First-principles data

Within HSE06+D3, SnPt2S2Se4 (space group C2/m) is found to have a theoretical direct gap E_g,dir of 1.724 eV.
Within HSE06+D3(BJ), Sn3Ge2S5Se5 (space group Cm) is found to have a theoretical direct gap E_g,dir of 1.103 eV.
When Ga2Te5 (I4/m) is measured, the smallest direct gap is 1.36 eV (film, optical absorption corrected for scattering). Within LDA, a two-dimensional crystal of digallium pentatelluride (space group Cmc21) (2 layers) is found to have a theoretical direct gap E_g,dir of 0.757 eV.
A (11-20) slab of Pb4SnSSe4 (space group R3m) (8.5 Å film) was studied in r²SCAN, where its theoretical direct gap E_g,dir equals 1.339 eV.
The (010) surface of LiC2HO2 (space group P-1) (14.1 Å film) was studied in r²SCAN, where its theoretical direct gap E_g,dir equals 3.445 eV.
Within HSE06, Cd4ZnS5 (space group R3m) is found to have a theoretical direct gap E_g,dir of 2.187 eV.
A (100) slab of PbSnSe2 (space group P4/nmm) (4.4 Å film) was studied in HISS, where its theoretical direct gap E_g,dir equals 2.142 eV.
tellurium(VI) oxide (space group C2/m) was studied in evGW0@r2SCAN, where its theoretical direct gap E_g,dir equals 5.684 eV.
A sheet of Sb3AsSe6 (space group P21/m) (1 layer) was studied in HSE06+D3, where its theoretical direct gap E_g,dir equals 1.246 eV.
A (100) slab of CsHIF7 (space group P-1) (10.2 Å film) was studied in HSEsol+SOC, where its theoretical direct gap E_g,dir equals 5.810 eV.
The (010) surface of MgCd3SSe3 (space group Cm) (6.4 Å film) was studied in TASK, where its theoretical direct gap E_g,dir equals 3.432 eV.
Sr2OTe (space group Cmcm) was studied in r2SCAN+D3(BJ)-ATM, where its theoretical direct gap E_g,dir equals 2.058 eV.
Within PBEsol, a (11-20) slab of InGa3N2Sb2 (space group R3m) (3.8 Å film) is found to have a theoretical direct gap E_g,dir of 1.334 eV.
The (11-20) surface of Al4PAs3 (space group P3m1) (6.0 Å film) was studied in HISS, where its theoretical direct gap E_g,dir equals 2.097 eV.
Experiment gives bulk Hf2SSe3 (alloy, P-3m1) a band gap of 1.35 eV (300 K, optical absorption edge). A two-dimensional crystal of Hf2SSe3 (space group Pmn21) (2 layers) was studied in HSE06+D3, where its theoretical direct gap E_g,dir equals 1.361 eV and its direction-averaged hole mass m_h (harmonic mean) equals 0.205 m₀.
A two-dimensional crystal of InGaSe2 (space group Imm2) (1 layer) was studied in LDA, where its theoretical direct gap E_g,dir equals 1.671 eV.